First-principles data

At the r2SCAN+U level, Rb2NiPd2O6 in C2/m shows a volume of 14 Å³/atom.
According to r2SCAN+U, Ag3NpF8 in I4/mmm has a volume of 14 Å³/atom.
Measurements on CaZrO3 (Pm-3m) find a volume of 12.99 Å³/atom (diffraction). According to DFT (r2SCAN), calcium zirconium trioxide (CaZrO3) in I4/mcm has a volume of 13 Å³/atom.
At the DFT (r2SCAN) level, intermetallic BaMg4Ag4 in I4/m shows a volume of 25 Å³/atom.
According to DFT (r2SCAN), intermetallic Nb12PtIn3 in Pmmm has a volume of 18 Å³/atom.
According to r2SCAN+rVV10, RbNbS3 (rubidium niobium sulfide) in Cmc2_1 has a volume of 27 Å³/atom.
According to r2SCAN+rVV10, Y4CTe3 in Cmmm has a volume of 26 Å³/atom.
According to r2SCAN+rVV10, Sr4Bi2S (strontium bismuth sulfide) in Cmce has a volume of 37 Å³/atom.
According to DFT (r2SCAN), intermetallic Zn5Al2 in P4/mbm has a volume of 16 Å³/atom.
According to DFT (r2SCAN), SrMgCu2Si2 (strontium magnesium copper silicide) in P-3m1 has a volume of 18 Å³/atom.
At the DFT (r2SCAN) level, SrCa3Ru2O8 (strontium calcium ruthenium oxide) in Iba2 shows a volume of 13 Å³/atom.
At the DFT (r2SCAN) level, BaYb2O4 in Pnma shows a volume of 15 Å³/atom.
According to DFT (r2SCAN), ScPtAs (scandium platinum arsenide) in F-43m has a volume of 19 Å³/atom.
At the r2SCAN+U level, Mn3Sn2V(PO4)6 in R3 shows a volume of 13 Å³/atom.
According to DFT (r2SCAN), intermetallic SrEuTl2 in P4/mmm has a volume of 32 Å³/atom.
At the DFT (r2SCAN) level, Ca2NiCuN (calcium nickel copper nitride) in P4/mmm shows a volume of 17 Å³/atom.